With HSE06+D3(BJ), we obtain for V2Se (space group P4/nmm) (on the lattice of V2Te) a density of states within about 0.2 eV of the Fermi level of 0.593 states/eV per atom.

Calculations on Cd₂Hg₂ZnSe₅ (space group Cm) with PET-MAD-S 1.6 (machine-learned potential) (remark: without LO-TO splitting) yield a highest zone-center phonon frequency of 204 cm-1.

With MACE-MPA-0 (machine-learned potential), we obtain for Hf₂VNbN₄ (space group P3m1) a shear modulus (Hill average) of 142.9 GPa, a Young's modulus (Hill average) of 362.0 GPa, an elastic constant C11 of 471.2 GPa, an elastic constant C12 of 148.2 GPa, an elastic constant C13 of 156.7 GPa and an elastic constant C33 of 460.8 GPa.

With HSEsol, we obtain for W₃SnSe₄Te₄ (space group Pmm2) (constrained to the W₃VSe₄Te₄ lattice) a calculated band gap of 0.0 eV.

With DD-r2SCANH+SOC, we obtain for HgZnSi₂P₄ (space group I-4) a calculated smallest direct gap of 2.268 eV.

Calculations on SrCuAgGeS₃Se (space group P1) (pressure: 8 GPa) with HISS (remark: doubtful: this method may have relaxed the cell to another structure than the given one) yield a calculated smallest direct gap of 2.102 eV.

Calculations on LaY₂NC₂ (space group P-3m1) (-2% biaxial strain parallel to (0001)) with PET-OMAD-S (machine-learned potential) yield a volume of 16 Å³/atom.

Calculations on AuRhO₂ (space group R-3m) (constrained to the AuCoO₂ lattice) with optB88-vdW yield a calculated band gap of 0.4 eV.

Calculations on CsGdS₂ (space group P6₃/mmc) with LDA+U+SOC yield a net magnetic moment of 1.7 μB/atom.

With GLLB-SC, we obtain for BeCd2Te3 (space group P3m1) a calculated smallest direct gap of 1.871 eV.

With HSE06 hybrid DFT, we obtain for LiMgPtBi (space group F-43m) (remark: without LO-TO splitting) a highest zone-center phonon frequency of 296 cm-1.

Calculations on LaCaAuAg (space group F-43m) with HISS yield a volume of 26 Å³/atom.

Calculations on Ca3AlO (space group Pm-3m) (-0.5% uniaxial strain along [110]) with MACE-MPA-0 (machine-learned potential) yield a lowest optical phonon at the zone centre (negative if imaginary) of 123.4 cm⁻¹.

Calculations on ScNbO₄ (scandium orthoniobate) (space group C2/m) with M11-L yield a calculated band gap of 3.7 eV. Experiment gives ScNbO4 (monoclinic wolframite-type, P2/c) a band gap of 4.8 eV (powder, UV-vis diffuse reflectance).

With DFT (PBEsol), we obtain for Pd5In7 (space group I4mm) a density of states within about 0.4 eV of the Fermi level of 0.362 states/eV per atom.

Calculations on YLu₂F₃Br₆ (space group C2/m) (uniaxial [001] strain of -0.5%) with optB88-vdW yield a calculated smallest direct gap of 3.529 eV.

With HISS, we obtain for Re₃Ga (space group Fm-3m) (constrained to the Mn₃Ga lattice) a lowest optical phonon at the zone centre (negative if imaginary) of -110.9 cm⁻¹.

With MACE-MPA-0 (machine-learned potential), we obtain for MgHg₃S₂SeTe (space group Cm) a transverse speed of sound in a polycrystal of 1.438 km/s and an elastic Debye temperature of 155.7 K.

Calculations on YZn₂AlGa (space group F222) with DFT-LDA yield a density of states within about 0.4 eV of the Fermi level of 0.241 states/eV per atom and an energy of mixing from YZn2Ga2 and YZn2Al2 in the I4/mmm structure of -4.863 meV/atom.

With DFT (PBEsol), we obtain for PtRh₃ (space group P4/mmm) a formation energy of 0.0 eV/atom.

Calculations on Ag₂Rh₅ (space group I4/mmm) with r2SCAN meta-GGA yield a formation energy of 0.1 eV/atom.

Calculations on Zr6N2O (space group P-31m) with r2SCAN meta-GGA yield a density of states within about 0.2 eV of the Fermi level of 0.732 states/eV per atom.

Calculations on GaTaO₄ (gallium orthotantalate) (space group Cmmm) with DD-r2SCANH yield a calculated band gap of 4.1 eV. As measured, GaTaO4 (P2/c) has a band gap of 4.61 eV (powder, diffuse reflectance).

Calculations on L12 Au₃Cu (-2% biaxial strain parallel to (110)) with HSE06 hybrid DFT yield a lowest optical phonon at the zone centre (negative if imaginary) of 79.04 cm⁻¹.